DFT results

According to r²SCAN, a neutral Sc vacancy defect (VSc) in hexagonal Sc<sub>3</sub>O (P6<sub>3</sub>22) (periodic cell with 24 atoms) has a DOS near E<sub>F</sub> (about ±0.4 eV) of 1.143 states/eV per atom.

According to r²SCAN+SOC, a neutral La vacancy (14-fold site) in La5Ag2Sn (I4/mcm) (32-atom cell, from the pure elements) (remark: doubtful: it includes the strain energy of another functional's geometry) has a defect formation enthalpy ΔH<sub>f</sub> of 1.3 eV.

According to HSE, a neutral Ti-on-In antisite defect (TiIn) in cubic TiRuRhIn (F-43m) (32-atom cell, μ<sub>i</sub> = μ<sub>i</sub>(pure element)) (remark: doubtful: it includes the strain energy of another functional's geometry) has a defect formation enthalpy ΔH<sub>f</sub> of -0.7 eV.

At the GGA-PBEsol level, the (100) facet of tetragonal ScCuOS (P4/nmm) (t<sub>film</sub> = 7.2 Å) (remark: doubtful: the cells may differ in a second way, such as a distortion that only some of them made, so their differences needn't come from the stated change) shows a valence band maximum below the vacuum level of 4.1 eV.

At the WC level, monoclinic Rh<sub>2</sub>BiPS<sub>2</sub> (P2<sub>1</sub>) shows a conduction-band effective mass of 0.46 m0.

According to GGA-PBEsol, the (110) facet of tetragonal ordered LaP<sub>0.5</sub>As<sub>0.5</sub> (P4/mmm) (t<sub>film</sub> = 6.0 Å) has an E<sub>vac</sub> − E<sub>F</sub> of 3.6 eV.

According to vdW-DF2, a neutral H interstitial (H<sub>i</sub>) in trigonal MgCdZn<sub>4</sub>S<sub>6</sub> (P3m1) (36-atom cell, μ<sub>i</sub> = μ<sub>i</sub>(pure element)) (remark: doubtful: it includes the strain energy of another functional's geometry) has a defect formation enthalpy ΔH<sub>f</sub> of 2.5 eV.

According to SevenNet-0 (machine-learned potential), the (010) facet of orthorhombic CdSiN<sub>2</sub> (Pna2<sub>1</sub>) (t<sub>film</sub> = 16.7 Å) has a surface energy σ of 1.5 J m⁻².

According to HSE, Br substituting for Te (site 1 of 2) in Sc4AsTe3 (I4/mmm) (1 in 12) has an energy of substitution of 0.7 eV.

According to HISS, substitutional Sb on the Nb site (SbNb) in a sheet of HfNb<sub>2</sub>Se<sub>6</sub> (1 of 6 replaced) has an E<sub>vac</sub> − E<sub>F</sub> of 5.5 eV.

At the r²SCAN level, the (010) surface of ScAlGe (Cmcm) (4.9 Å film) shows an E<sub>vac</sub> − E<sub>F</sub> of 3.4 eV.

At the PET-MAD-S 1.6 (machine-learned potential) level, monoclinic AlB<sub>2</sub>P<sub>2</sub>As (C2) shows a Voigt–Reuss–Hill shear modulus of 91.57 GPa, a Hill-averaged Young's modulus of 217.9 GPa, a Poisson's ratio ν<sub>H</sub> in the Hill approximation of 0.190, a hardness (Vickers, empirical estimate) of 13.83 GPa, a longitudinal sound speed in the polycrystalline material of 8.322 km s⁻¹ and a transverse sound velocity v<sub>t</sub> of the polycrystalline aggregate of 5.151 km s⁻¹.

According to HSE, the (11-20) facet of trigonal Ba<sub>6</sub>Pd<sub>2</sub>Zn (P-31m) (t<sub>film</sub> = 11.8 Å) has an E<sub>vac</sub> − E<sub>F</sub> of 2.2 eV.

At the r²SCAN level, hexagonal YbPt<sub>2</sub>B (P6<sub>2</sub>22) shows a unit-cell parameter a of 5.389 Å and a unit-cell edge length c of 7.664 Å. In experiments on YbPt2B (P6222), a = 5.249, c = 7.874 Å (hexagonal CePt2B-type, powder X-ray diffraction).

According to r²SCAN, Mn substituting for Ti in TiNi7 (Fm-3m) (1 in 4) has a unit-cell parameter a of 7.051 Å, a mean dopant–neighbour distance over the 12 closest atoms of 2.489 Å and a volumetric strain based on volume per atom of -0.215 %.

At the HSE level, a neutral Pd vacancy (site 1 of 3) in Sr2Pd4GeAs3 (P-4m2) (30-atom cell, from the pure elements) (remark: doubtful: it includes the strain energy of another functional's geometry) shows a defect formation enthalpy ΔH<sub>f</sub> of 1.5 eV.

At the r²SCAN level, substitutional Se on the Mo site (SeMo) in wolframite-type zinc molybdate (1 of 4 replaced) shows a computed largest energy gap near the Fermi level of 2.098 eV and a computed E<sub>gap</sub> (HOMO-LUMO) of 2.098 eV. Experiment gives undoped ZnMoO4 (wolframite, P2/c) a band gap of 3.22 eV.

According to HSE, a (110)-oriented film of Sc<sub>2</sub>CoGa (t ≈ 9 Å, outermost Ga atoms replaced with Al) has a DOS near E<sub>F</sub> (about ±0.2 eV) of 0.531 states/eV per atom.

At the r²SCAN+rVV10 level, orthorhombic Fe<sub>5</sub>CoPd<sub>2</sub>Pt<sub>2</sub> (Pmm2) (remark: doubtful: it includes the strain energy of another functional's geometry) shows a formation energy from the elements of -0.2 eV per atom.

At the r²SCAN+D3(BJ) level, the (110) facet of orthorhombic strontium orthostannate (Sr<sub>2</sub>SnO<sub>4</sub>) (Cmce) (t<sub>film</sub> = 7.8 Å) shows a surface energy σ of 1.4 J m⁻².

According to r²SCAN, a neutral Ir vacancy defect (VIr) (site 3 of 3) in tetragonal Y<sub>2</sub>Ir<sub>4</sub>GaGe<sub>3</sub> (P-4m2) (periodic cell with 30 atoms) has a mean radial displacement of the defect's first coordination shell (positive outward) of -0.151 Å and a maximum change in position of a host atom of 0.252 Å.

According to GGA-PBEsol, the (110) facet of orthorhombic Ti<sub>3</sub>MoPt (Cmcm) (t<sub>film</sub> = 8.5 Å) has a surface energy σ of 2.5 J m⁻².

According to DSH, a neutral H interstitial (H<sub>i</sub>) in trigonal BaSbAsO<sub>6</sub> (P312) (periodic cell with 27 atoms) has a computed E<sub>gap</sub> (HOMO-LUMO) of 3.277 eV, a net spin magnetization integrated over the cell of 1 Bohr magnetons and a maximum local spin moment of 0.258 Bohr magnetons.

At the MS0 level, hexagonal Zr<sub>5</sub>In<sub>3</sub> (P6<sub>3</sub>/mcm) shows a DOS near E<sub>F</sub> (about ±0.4 eV) of 1.001 states/eV per atom.